First-principles data

Formula; Space group; Functional; Calculated lowest direct bandgap including spin-orbit interaction [eV]; lab value
PbF2; Fm-3m, #225; r2SCAN; 4.66; band gap 5.0 eV (cubic)
Ra3Ta2O8; R-3m; r2SCAN; 4.95; -
TlBa3IrO6; R-3c, #167; r2SCAN; 0.56; -
Rb2HgSe; Fm-3m; r²SCAN+rVV10; 2.10; -
Cs5IO6; C2/m; r2SCAN; 2.18; -
AuIrI4; C2/c, #15; r²SCAN+rVV10; 1.75; -
RaLaAlO4; P212121; r2SCAN; 4.88; -
Rb4PbO4; P-1, #2; r2SCAN; 2.19; -
Ag2UO2(SeO3)2; P2_1/c, #14; r2SCAN; 1.42; -
AgH2I3; P-1; r²SCAN+rVV10; 2.94; -
BaYAlTe4; P2_1/m, #11; r²SCAN+rVV10; 1.34; -
CeRhSb; F-43m, #216; r2SCAN; 0.27; -
CaLaSbTe; R3m, #160; r²SCAN+rVV10; 1.14; -
RbHgSbSe3; P2_1/c, #14; r²SCAN+rVV10; 1.61; -
HgI2Cl8; C2/c; r²SCAN+rVV10; 2.21; -
Ba2MgTeO6; Fm-3m; r2SCAN; 2.91; -
AgCuZrTe3; C2/m, #12; r²SCAN+rVV10; 0.39; -
K3Mg2PaSe6; C2/m; r²SCAN+rVV10; 1.75; -
Tl2CdGeO4; Pmn2_1, #31; r²SCAN+rVV10; 1.54; -
Na2TaNbN4; P2/m, #10; r2SCAN; 1.35; -
NaTlPbCl6; P-31c, #163; r²SCAN+rVV10; 2.44; -
Zn2Sn2SbAs3; C2, #5; r²SCAN+rVV10; 0.06; -
KTl3In2Cl6; C2/m, #12; r²SCAN+rVV10; 2.21; -
Ba2CaUO6; P2_1/c, #14; r2SCAN; 2.15; -
K2GePoO6; R3, #146; r2SCAN; 2.13; -
Tl2HgCdF6; C2/m, #12; r2SCAN; 3.48; -
Tl2PbCl2F2; I4/mmm, #139; r²SCAN+rVV10; 2.52; -
PbGe(BO3)2; R-3; r2SCAN; 4.58; -
TlCdBr2Cl; P4/mmm, #123; r²SCAN+rVV10; 2.46; -
YCuSnS3; Pnma, #62; r2SCAN; 1.23; -
ZrSnS3; P2_1/m, #11; r²SCAN+rVV10; 0.53; ZrSnS3 (Pnma): band gap 1.16 eV (powder, optical measurement)
Cs2RaP2O6; R-3m, #166; r2SCAN; 5.47; -